DFT results

InAlO3 [R3c]; HSE06; calculated direct band gap 4.12 eV
B3 Mn1 V1(131) surface [Cmcm, no. 63]; r²SCAN; electron work function 4.71 eV
N2 Sc1 Ta1 [P6_3/mmc, no. 194]; the RPA on the bulk modulus (on r2SCAN's orbitals); bulk modulus in the random-phase approximation 290 GPa
Sr2NiCu [P63/mmc], (0001) surface, no spin; r2SCAN+rVV10; electron work function 2.82 eV
Ti2SnO6 [Pbcn], light: sun, lifetime: 1, gap: HSE06, bands: semilocal; a photovoltaic cell's simulation (drift-diffusion, with HSE06's gap and AMSET on r2SCAN+U's bands); solar-to-electric conversion efficiency 0 %
La3YO6 [Cm]; HSE06; calculated direct band gap 5.06 eV; calculated energy gap including spin-orbit interaction 4.85 eV
CaCrF6 [R-3]; r2SCAN+U (remark: the magnetic order is undecided); maximum on-site magnetic moment 1.63 μB; saturation magnetisation μ_0M_s 0.20 T; magnetic energy difference ΔE = E_other − EFM (lowest-energy other order) 0.0 meV per magnetic atom
Cs2 S3 Ti1(201) surface [Cmcm, no. 63]; r²SCAN; surface formation energy 0.20 J m-2
δ-AuSn [P63/mmc]; r²SCAN; shear modulus μ 23 GPa; elastic modulus 64 GPa [experiment: Young's modulus 71 GPa (resonance)]
Al1 Sc2 [P6_3/mmc, no. 194]; r²SCAN; volume per atom 21.3 Å³/atom
In1 Na1 S2 [R-3m, no. 166]; r²SCAN; magnetization M 0.00 Bohr magnetons per atom
Li3Ca2SbO6 [C2/m]; r²SCAN; volume per atom 11.6 Å³/atom
S1 Sb2 Se2(301) surface [Pnma, no. 62]; r2SCAN+rVV10; surface formation energy 0.25 J m-2
gadolinium orthoferrite (GdFeO3); r²SCAN; ρ 7.56 g/cm3; decomposition energy ΔEd (compound minus competing phases) -4 meV atom⁻¹; E_coh 6.20 eV/atom [experiment: density 7.531 g/cm³ (perovskite, from unit-cell volume)]
Ga1 Ni3 [Pm-3m, no. 221]; r2SCAN+DMFT at 600 K with a fixed double counting; relative DMFT spectral weight of the magnetic ions at the poorer gap edge (taken as 0 for no gap or a gap set by a wide band) 0.00 %
Mn1 Os1(100) surface [Pmma, no. 51]; r²SCAN; surface formation energy 2.45 J m-2
Ga1 P1 S2 Se2 [P222, no. 16]; G₀W₀@r2SCAN; calculated difference between the direct and fundamental G0W0 band gaps without excitonic effects 0.27 eV
CaRh [Cmcm]; r²SCAN; bulk modulus 71 GPa
NaAlTe2 [I4/mcm]; HSE06; calculated direct band gap 2.06 eV
Ba2 Co1 H6 [Fm-3m, no. 225]; r²SCAN (remark: not an altermagnet); current spin polarization P (maximized over direction) 0.00 %; maximal altermagnetic spin-splitting energy 0.00 eV; average altermagnetic spin splitting 0.000 eV
Mg4 O5 V1 [I4/mmm, no. 139]; r2SCAN+U; bulk modulus 171 GPa
PaV3O6 [R3]; HSE06; calculated direct band gap 1.23 eV
γ-Nb4N3; r2SCAN with the coupling to phonons; linear specific heat coefficient at the r2SCAN level 10.97 mJ/(mol K²)
Al1 Li1 Se2 [I-42d, no. 122]; HSE06; calculated energy gap 3.97 eV [experiment: Al1 Li1 Se2 (Pna21): band gap 3.6 eV (powder, optical band gap)]